According to BLYP, rhombohedral SnHfO3 (R3m) has a hole mass (harmonic mean over directions) of 1.049 m_e, a shear modulus (Hill average) of 48.61 GPa, a Young's modulus (Hill average) of 127.2 GPa, an elastic constant C11 of 218.4 GPa and an elastic constant C12 of 95.76 GPa.
At the HSE06 level, rhombohedral NiPt3 (R-3m) shows a calculated band gap of 0.00 eV.
At the HSE06 level, BaSnF6 (R-3m) (-1% uniaxial strain along [11-20]) shows a calculated smallest direct gap of 7.609 eV, an energy relative to the unstrained cell of 0.262 meV/atom and a uniaxial stress, positive in tension of -0.544 GPa.
According to PBEsol, hexagonal Zn4InGaO7 (P63/mmc) ((0001) in-plane biaxial strain of +2.4%) has an energy relative to the unstrained cell of 10.39 meV/atom and a mean in-plane stress, positive in tension of 5.672 GPa.
At the r2SCAN level, wurtzite ZnTe ((10-10) in-plane biaxial strain of +1.5%) shows a lowest optical phonon at the zone centre (negative if imaginary) of 43.90 cm⁻¹, a mean lattice thermal conductivity at 300 K of 13.51 W/(m K), a lattice thermal conductivity across the c axis at 300 K of 13.62 W/(m K), a lattice thermal conductivity along the c axis at 300 K of 13.29 W/(m K) and a mean lattice thermal conductivity at 300 K with a single isotope of each element of 14.04 W/(m K). As measured, unstrained ZnTe (F-43m) has a thermal conductivity of 0.18 W/(cm K) (300 K, lattice part) and a thermal conductivity of 13.21 W/(m K) (295 K, photopyroelectric diffusivity and effusivity).
At the HSE06 level, triclinic TiAgCl6 (P-1) (remark: doubtful: it relaxed to a cell whose proportions differ from the given one's by over 8%) shows a mean electron mass of 1.79 electron masses.
According to AM05, cubic Os3Al (Fm-3m) has a density of states within about 0.2 eV of the Fermi level of 1.039 states/eV per atom and a mean Fermi velocity of 2.624 10⁵ m/s.
At the r2SCAN level, rhombohedral Pb4SSe2Te (R3m) shows a hole mass (harmonic mean over directions) of 0.679 m_e.
According to r2SCAN+rVV10, Mg3MnFe2Pt6 (Cmmm) (remark: not the ground state) has a density of states within about 0.4 eV of the Fermi level of 0.391 states/eV per atom, a spin polarisation near the Fermi level of -45.21 %, a largest spin moment on one atom of 4.077 μB and an energy of mixing from MgFePt2 and MgMnPt2 in the P4/mmm structure of 2.172 meV/atom.
At the r2SCAN level, orthorhombic CsMgAgSe2 (Cmme) shows a volume of 30.5 Å³ per atom.
At the optPBE-vdW level, tetragonal Au2ZnGeTe4 (I-4) shows an energy of formation of -0.11 eV per atom.
At the r2SCAN+rVV10 level, tetragonal YSc3Ag4 (P4/mmm) shows a density of states within about 0.2 eV of the Fermi level of 0.673 states/eV per atom.
According to r2SCAN, monoclinic AuInS4 (C2/m) has a calculated band gap of 0.00 eV.
At the LDA level, rhombohedral ordered PbSe0.75Te0.25 (R-3m) shows a calculated smallest direct gap of 0.359 eV.
At the BEEF-vdW level, monoclinic InGa2Al2P3Sb2 (Cm) shows an energy of formation of -0.29 eV per atom.
According to SevenNet-l3i5 (machine-learned potential), Mo2GeN (P63/mmc) has a volume of 13.1 Å³ per atom.
At the GFN1-xTB (tight binding) level, trigonal Nb3MoS5Se3 (P3m1) (remark: doubtful: it relaxed to a cell whose proportions differ from the given one's by over 8%) shows a lowest optical phonon at the zone centre (negative if imaginary) of -28.74 cm⁻¹.
According to HSE06, monoclinic RbCu3S2 (C2/m) has a calculated smallest direct gap of 1.571 eV.
At the r2SCAN level, 2H-YCuO2 ((0001) in-plane biaxial strain of +1%) shows a static permittivity of 10.6.
At the AM05 level, Ba3In2O6 (I4/mmm) shows a calculated smallest direct gap of 1.526 eV.
According to HSE06, tetragonal MnZn3Se4 (P-42m) has a calculated band gap of 2.49 eV.
According to PBEsol, orthorhombic RbKPdBr4 (Pmmm) has an energy of formation of -1.30 eV per atom.
At the MS0 level, tetragonal In3BP4 (P-4m2) shows a volume of 21.8 Å³ per atom.
According to LDA (VWN), tetragonal NbAl2Mn3 (P4/mmm) (remark: doubtful: the result may owe much to the strain of another method's geometry) has a net moment of 0.78 μB per atom.